Q: What does PBE+D3(BJ) give for Sn2S3Se (Pm) (+1% biaxial strain parallel to (100))?
A: The reciprocal of the direction-averaged inverse hole effective mass is 0.593 mₑ, the strain energy is 1.847 meV per atom and the mean biaxial stress (tension positive) is 1.345 GPa.

Task: estimate the DFT (PBEsol) result for AlGa3O6 (Cm) (-0.5% biaxial strain parallel to (001)).
Answer: calculated band gap 2.7 eV
Experimentally, Al0.5Ga1.5O3 (alloy, monoclinic beta, C2/m) has a band gap of 5.15 eV (film, XPS energy loss onset).

Task: estimate the DFT (PBE) result for MoTe4Br (P-1) (at 1 GPa).
Answer: calculated band gap 0.8 eV

Q: What does AM05 give for SnZrTe4 (P-4m2) (remark: doubtful: it includes the strain energy of another functional's geometry)?
A: The formation energy is -0.3 eV/atom.

Q: What does DFT (PBEsol) give for WHfN2 (P-6m2)?
A: The a is 2.920 Å, the lattice parameter c is 5.835 Å, the crystal density is 15.05 g/cc and the average nearest-neighbour interatomic distance is 2.191 Å.

Q: What does DFT (PBEsol) give for TlBi (Pm-3m)?
A: The mean atomic volume is 29 Å3/atom.

Q: What does DFT (PBEsol) give for TaAlLaNaO6 (F-43m) (remark: doubtful)?
A: The reciprocal of the direction-averaged inverse hole effective mass is 1.338 mₑ.

Q: What does DFT (PBEsol) give for InAg (P-6m2) (+1.5% biaxial strain parallel to (0001)) (remark: doubtful)?
A: The strain energy is 3.323 meV per atom.

Task: estimate the rVV10 result for ZnPbSe2 (P-6m2).
Answer: formation energy -0.4 eV/atom

Task: estimate the PBE+D3(BJ) result for a sheet of Bi2Te2Se.
Answer: reciprocal of the direction-averaged inverse hole effective mass 0.519 mₑ

Q: What does PBE+SOC give for AgW2 (Fmmm)?
A: The DOS within ~0.2 eV of EF is 0.682 states/eV per atom and the average electron speed at the Fermi level is 4.734 10⁵ m/s.

Task: estimate the CHGNet 0.3.0 (machine-learned potential) result for BiLiCs2Cl6 (Fm-3m).
Answer: mean atomic volume 31 Å3/atom

Q: What does DFT (PBE) give for V2Nb2TaN5 (R3m) (under an applied pressure of 4 GPa)?
A: The mean atomic volume is 10 Å3/atom.

Q: What does PET-OMat-S (machine-learned potential) give for AlFe2La3O9 (Cmmm)?
A: The lowest optical phonon frequency at Γ (imaginary shown as negative) is -111.3 cm^-1.

Task: estimate the PET-OMat-S+D3(BJ) (machine-learned potential) result for Al3Ga5As2Sb6 (Pm) ([010] axis strained uniaxially by +1.6%).
Answer: mean atomic volume 28 Å3/atom

Q: What does PW91 give for Ba2ZrPbO6 (P4/mmm)?
A: The calculated band gap is 0.4 eV.